r²SCAN run on GaCuPd2 [#123], (001) biaxial strain, ε = -0.8% finished: lattice strain perpendicular to the (001) planes = 1.108 %
PBEsol run on CaPt2ZnSn [P4/nmm] finished: lowest zone-center optical phonon frequency (negative if imaginary) = 43.59 cm^-1
WC run on FePTe [#14] (remark: doubtful) finished: hole eff. mass (directional harmonic avg.) = 1.864 m0
r²SCAN run on HgCd4S2Te3 [#8] finished: heat of formation = -0.5 eV/atom
PET-OMat-S (machine-learned potential) run on FeRuCaP2 [#119] finished: elastic stiffness coefficient c44 = 73.55 GPa, νH = 0.172, polycrystalline longitudinal elastic wave velocity vl = 5.763 km s⁻¹, polycrystalline transverse sound velocity = 3.626 km s⁻¹, elastic-constant Debye temperature TD = 477.3 K
HSE06 run on PbHfSr2Se6 [#99] finished: density of states within about 0.2 eV of the Fermi energy = 0.308 states/eV per atom
PBEsol run on CeCoSb2 [P4/nmm], +1.6% biaxial strain in the (110) plane, other dimensions held finished: density of states within about 0.2 eV of the Fermi energy = 1.101 states/eV per atom, near-EF spin polarization = -18.62 %, largest local spin magnetic moment μ_spin = 1.038 μ_B, E_strain = 6.325 meV per atom, mean in-plane stress σ∥ (positive = tensile) = 2.927 GPa
TASK run on AuSb3O6 [#10] finished: calculated electronic band gap = 0.7 eV
PBEsol run on B20 CrGe [P213], -1% biaxial strain in the (001) plane finished: density of states within about 0.2 eV of the Fermi energy = 0.975 states/eV per atom, near-EF spin polarization = 26.77 %, largest local spin magnetic moment μ_spin = 0.730 μ_B, E_strain = 3.122 meV per atom, mean in-plane stress σ∥ (positive = tensile) = -3.651 GPa
r²SCAN+D3(BJ) run on SnAl2CdO6 [#164], (0001) biaxial strain, ε = +1% finished: E_strain = 1.437 meV per atom, mean in-plane stress σ∥ (positive = tensile) = 1.490 GPa
PET-OMat-S (machine-learned potential) run on thortveitite-type In2Si2O7, at 3 GPa finished: cell volume per atom = 12 Å^3/atom [experiment: In2Si2O7 (C2/m) at ambient pressure: volume 11.89 Å³/atom (300 K, diffraction)]
LDA run on Ni2Ge [#194], under uniaxial strain of +1.6% in the [11-20] direction finished: density of states within about 0.2 eV of the Fermi energy = 0.622 states/eV per atom